Computed values

| formula | symmetry | case | theory | remark | result | experiment |
|---|---|---|---|---|---|---|
| Ag3Ni | I4/mmm, No. 139 | - | DFT (PBEsol) | doubtful: the average over energy may be far from the value at the Fermi level itself, and can even change the other way | density of states within about 0.2 eV of the Fermi level 0.497 states/eV per atom | - |
| Mg5Zr3 | I4/mmm | - | DFT (PBEsol) | - | density of states within about 0.2 eV of the Fermi level 1.001 states/eV per atom | - |
| Ge2HgS2Te | P-3m1, No. 164 | at 1.5 GPa | DFT (PBEsol) | - | density of states within about 0.2 eV of the Fermi level 0.182 states/eV per atom | - |
| GeS3Sn | P-31m, No. 162 | - | PBEsol+SOC | - | density of states within about 0.2 eV of the Fermi level 0.459 states/eV per atom | - |
| Al3NiPtRh | P4mm, No. 99 | +2.4% uniaxial strain along [110], other dimensions held | DFT (PBEsol) | - | density of states within about 0.2 eV of the Fermi level 0.400 states/eV per atom | - |
| RhIn2 | Fm-3m | - | DFT (r2SCAN) | - | density of states within about 0.2 eV of the Fermi level 0.493 states/eV per atom; mean Fermi velocity 8.877 10⁵ m/s; shear modulus (Hill average) 31.49 GPa; Young's modulus (Hill average) 86.02 GPa; elastic constant C11 148.3 GPa; elastic constant C12 85.91 GPa | - |
| Ag4Ba2CuGe3 | P-4m2, No. 115 | - | WC | - | density of states within about 0.2 eV of the Fermi level 0.436 states/eV per atom | - |
| Ti4FeRh | P4/mmm | -0.5% uniaxial strain along [110] | DFT-LDA | - | density of states within about 0.2 eV of the Fermi level 0.868 states/eV per atom | - |
| FeMo4Ti5 | P4/mmm, No. 123 | - | MS1 | - | density of states within about 0.2 eV of the Fermi level 1.325 states/eV per atom | - |
| Mg2PdSr | Cmcm, No. 63 | - | BEEF-vdW | doubtful: the k-mesh, or the interpolation on it, may be too coarse | density of states within about 0.2 eV of the Fermi level 0.614 states/eV per atom | - |
| Cu2DySi2 | I4/mmm, No. 139 | +2% uniaxial strain along [001], other dimensions held | PBEsol+SOC | doubtful: the cells may be in different spin or electronic states, so their differences needn't come from the stated change | density of states within about 0.2 eV of the Fermi level 1.540 states/eV per atom; largest spin moment on one atom 4.561 μB; largest orbital moment on one atom, in size 3.031 μB | unstrained Cu2DySi2 (I4/mmm): ordered moment = 8.2 μB (for Dy, neutron powder diffraction) |
| MoReS4 | P-6m2, No. 187 | - | DFT-LDA | - | density of states within about 0.2 eV of the Fermi level 0.528 states/eV per atom; largest spin moment on one atom 0.000 μB | - |